According to r2SCAN, LuBiK2F8 (lutetium bismuth potassium fluoride) (space group P4/mmm) has a calculated minimum direct energy gap of 5.559 eV.

According to r2SCAN, In3PAs2 (space group I-4m2) has a calculated minimum direct energy gap of 0.372 eV. When In3PAs2 (alloy, F-43m) is measured, the band gap is 0.7 eV (0 K, transmission edge and photoluminescence).